Simulation summary

* Ba2MnVO6 (space group Pmm2), +3% biaxial strain in the (001) plane: CHGNet 0.3.0 (machine-learned potential) cell volume per atom 14 Å³/atom
* α-GeTe (space group R3m, rhombohedral), +1.2% uniaxial strain along [0001]: PBE cell volume per atom 29 Å³/atom; vs measured: unstrained GeTe (Fm-3m): volume 27.27 Å³/atom (diffraction)
* GaInN2 (space group P3m1, trigonal), -1.5% biaxial strain in the (11-20) plane: GFN1-xTB (tight binding) cell volume per atom 15 Å³/atom
* CrNbZrN3 (space group Imm2, orthorhombic), -2.25% biaxial strain in the (001) plane: PET-OMat-S (machine-learned potential) cell volume per atom 11 Å³/atom
* GeSiN2O (space group Cc, monoclinic), +3% biaxial strain in the (001) plane: PET-OMAD-S (machine-learned potential) cell volume per atom 14 Å³/atom
* PbSi5Ge6 (space group P3m1, trigonal), -2% uniaxial strain along [0001]: PBE cell volume per atom 23 Å³/atom
* Mn (space group Im-3m, cubic): MACE-MPA-0 (machine-learned potential) cell volume per atom 11 Å³/atom; vs measured: Mn (I-43m): volume 12.20 Å³/atom (diffraction)
* PdPtCoFe9 (space group Pm, monoclinic), -0.8% uniaxial strain along [001]: EAM (force field) cell volume per atom 12 Å³/atom
* ZnS (space group P3m1, trigonal), -1.2% biaxial strain in the (0001) plane: PBE cell volume per atom 20 Å³/atom; vs measured: unstrained ZnS (P63mc): volume 19.81 Å³/atom (diffraction)
* Ti2SrBaO6 (space group I4mm, tetragonal): PET-OMat-S (machine-learned potential) cell volume per atom 13 Å³/atom
* Ge2Bi2SeTe4 (space group Cm, monoclinic): MACE-MPA-0 (machine-learned potential) cell volume per atom 33 Å³/atom
* NbTa2HfO8 (space group Imm2, orthorhombic), +1.6% biaxial strain in the (100) plane: r2SCAN cell volume per atom 12 Å³/atom
* Ni11Mn2Tm3C2 (space group Cmmm, orthorhombic): PBE cell volume per atom 13 Å³/atom
* MnFe2Ni9 (space group P4/mmm), +0.5% biaxial strain in the (001) plane: MEAM (force field) cell volume per atom 11 Å³/atom
* LiNaAsPN4 (space group I-4, tetragonal), +1.5% uniaxial strain along [001]: PET-OMAD-S (machine-learned potential) cell volume per atom 11 Å³/atom
* Al5As4Sb (space group R3m, rhombohedral), +1.6% uniaxial strain along [0001]: PET-OMat-S (machine-learned potential) cell volume per atom 25 Å³/atom
* Al2In3P5 (space group Imm2, orthorhombic): r2SCAN cell volume per atom 23 Å³/atom
* NbTaO5 (space group Pm, monoclinic): LDA cell volume per atom 13 Å³/atom
* HfZrVRe3 (space group P63mc), +1.5% biaxial strain in the (0001) plane: PBEsol cell volume per atom 17 Å³/atom
* In2ZnNi12Tb (space group Pmm2, orthorhombic): PBE cell volume per atom 13 Å³/atom
* HgCd2Te3 (space group C222, orthorhombic), +1% biaxial strain in the (001) plane: PET-OMAD-S (machine-learned potential) cell volume per atom 35 Å³/atom
* SiGe (space group Ama2, orthorhombic), +1.6% uniaxial strain along [100]: PET-MAD-S 1.6 (machine-learned potential) cell volume per atom 22 Å³/atom
* Pb3STe2 (space group I4/mmm, tetragonal), -1.6% biaxial strain in the (001) plane: PET-OMat-S (machine-learned potential) cell volume per atom 32 Å³/atom
* Al6GaSb7 (space group I-4m2, tetragonal), +1% biaxial strain in the (001) plane: PBEsol cell volume per atom 30 Å³/atom